DFT results

With r2SCAN+rVV10, we obtain for Sn4Te3S [Pmn21] a crystallographic density Dx of 5.98 g/cm³, a decomposition energy ΔEd (compound minus competing phases) of 48 meV per atom and an E_coh per atom of 3.32 eV atom⁻¹.
In experiments on Ba3GeO (Pnma), the thermal conductivity is 0.77 W/(m K) (polycrystal, 80.4% dense, 300 K, less the electrons' part, laser flash). Calculations on inverse perovskite Ba₃GeO [#62] (temperature: 300) with DFT-HSE06 yield a BTE-predicted c-direction phonon thermal conductivity κph at room temperature in HSE06 of 1.12 W/m-K.
With DFT-r2SCAN, we obtain for Ba5Nb3O13 [P63/m] a G of 23 GPa and a Young's modulus of elasticity of 61 GPa.
Calculations on Fe₃Co [#123] with DFT-r2SCAN yield a K0 of 199 GPa.
Calculations on YThN2 [P4/mmm] with DFT-r2SCAN yield a crystallographic density Dx of 8.99 g/cm³, a decomposition energy ΔEd (compound minus competing phases) of 28 meV per atom, an E_coh per atom of 6.73 eV atom⁻¹ and a DOS at EF of 0.26 per eV per atom.
Calculations on Sr₂Zn₃Ge [#25] (wavelength: 633, thickness: 10) with DFT-r2SCAN yield a smallest principal value of ħω_p of 3.71 eV, an intermediate principal plasma energy normalized to the largest of 0.99, a width of the transparency window above the lowest plasmon of 0.00 eV, a reflectance R at λ = 633 nm of 53 %, a plasmonic figure of merit −ε′/ε″ at 633 nm of 0.48 and a lightness index L* of 76.
Calculations on HgZn₄S₅ [#160] with r2SCAN+rVV10 yield a r2SCAN-BTE κl ∥ a at room temperature of 3.97 W/m-K, a lattice thermal conductivity along the b axis at room temperature (BTE, r2SCAN) of 3.97 W/m-K, a c-axis lattice thermal conductivity at room temperature from the Boltzmann transport equation with r2SCAN of 0.86 W/m-K, a Λ at κ_cum/κL = 0.5 (r2SCAN phonon BTE, 300 K) of 15.1 nm, a κL (avg., isotopically pure, 300 K, r2SCAN-BTE) of 3.07 W/m-K and a proportion of heat-carrying phonon scattering due to four-phonon interactions in an r2SCAN BTE calculation at room temperature of 23.9 %.
With DFT-HSE06, we obtain for ZrSiO4 [I41/amd] (temperature: 600) a BTE-predicted c-direction phonon thermal conductivity κph at 600 K in HSE06 of 11.40 W/m-K.
With DFT-HSE06, we obtain for Zn3N2 [Ia-3] a smallest HSE06 direct gap between the first and second conduction bands near the band edge (up to 5 eV) of 2.26 eV.
With r2SCAN+rVV10, we obtain for Sr5Bi3N [P63/mcm] a volume per atom of 32.0 Å³/atom.
Calculations on SbTe [Fm-3m] with r2SCAN+rVV10 yield a crystallographic density Dx of 6.73 g/cm³, a decomposition energy ΔEd (compound minus competing phases) of 139 meV per atom, an E_coh per atom of 2.62 eV atom⁻¹ and a DOS at EF of 0.59 per eV per atom.
With DFT-r2SCAN, we obtain for HgCd₄Te₅ [#160] a volume per atom of 35.2 Å³/atom.
Calculations on Ir₅In₂Sn₅ [#107] with isotropic Eliashberg theory in r2SCAN yield an isotropic Migdal–Eliashberg critical temperature of 0.5 K.
Calculations on CoCuAl₃ [#156] with DFT-PBEsol yield a resistivity of a square wire of width 8 nm at room temperature of 20.0 μΩ·cm.
With DFT-r2SCAN, we obtain for ScPdIn [#189] a net spin moment of 0.00 μB per atom.
With r2SCAN+D4, we obtain for β-As₂Te₃ a G of 21 GPa and a Young's modulus of elasticity of 52 GPa.
With DFT-PBEsol, we obtain for In₃Se₄ [#166] a G of 17 GPa and a Young's modulus of elasticity of 44 GPa.
With DFT-r2SCAN, we obtain for Sr₂GeS₄ [#4] a heat of formation of -1.64 eV atom⁻¹.
Calculations on Ca₃IrO₆ [#14] (gap: HSE06, wavelength: 318, period: 87, width: 26, height: 131) with r2SCAN with the gap of HSE06, with independent particles yield a n_film(318 nm) of 2.27 and an extinction coefficient k of the film at 318 nm of 1.59.
Calculations on Ag₃PS₄ [#31] with Boltzmann equation in r2SCAN yield a r2SCAN BTE mode-averaged phonon linewidth normalized by frequency at room temperature of 17.05 %.
Calculations on CdIrF₆ [#148] with DFT-r2SCAN yield a heat of formation of -1.98 eV atom⁻¹.
Calculations on Ca₂Zr₃O₈ [#12] with DFT-r2SCAN yield a heat of formation of -3.58 eV atom⁻¹.
Calculations on Sr3Ga2O6 [R-3] with r2SCANh yield a net spin moment of 0.00 μB per atom.
Calculations on Eu₂Os₂B₂C [#12] with DFT-r2SCAN yield a volume per atom of 16.6 Å³/atom.